compound	space group	system	lab value	method	volume per atom [A^3/atom]
L21 Co₂MnGe	-	-	-	DFT-PBE	11.8
magnesium bismuth titanium oxide MgBi₂TiO₆	R3	-	-	DFT (LDA)	12.0
yttrium scandium nitride YScN₂	P4̄m2	-	-	DFT-PBEsol	15.9
strontium calcium zirconium oxide SrCaZr₂O₆	P4/mmm	-	-	DFT-PBE	14.3
3C-silicon carbide	-	-	volume 10.35 Å³/atom (diffraction)	r²SCAN+D3(BJ)	10.2
gallium aluminum nitride Ga₃AlN₄	P3m1	ε_[0001] = -1.5%, uniaxial	-	DFT-PBE	11.4
Cs2CuInCl6	P-3m1	-	-	DFT-PBEsol	27.5
Co₃PdGeSi	Pmma	-	-	DFT-PBE	12.4
intermetallic NiCdGa₄Bi₄	C222	pressure: 4.5 GPa	-	DFT-PBEsol	22.3
Hf₃SiO₈	Immm	ε_[010] = +1.6%, uniaxial	-	SevenNet-0 (machine-learned potential)	11.6
Sn2CSi5	Cmm2	at 1 GPa	-	DFT-PBEsol	20.0
vanadium tin germanide V₆SnGe	Pm3̄	+1.5% (001) biaxial strain	-	DFT-PBE	14.6
chromium molybdenum oxide Cr₃MoO₁₂	P4	-	-	DFT-PBE	14.5
CuBr-IV	P4/nmm	-	CuBr (F-43m): volume 23.03 Å³/atom (diffraction)	PBE+D3(BJ)	21.2
tin silicide SnSi₉	I4̄	-	-	DFT-PBEsol	21.2
orthorhombic tridymite (silicon dioxide)	C222₁	+2% (001) biaxial strain	unstrained SiO2 (C2221): volume 15.08 Å³/atom (diffraction)	PET-MAD-S 1.6 (machine-learned potential)	15.4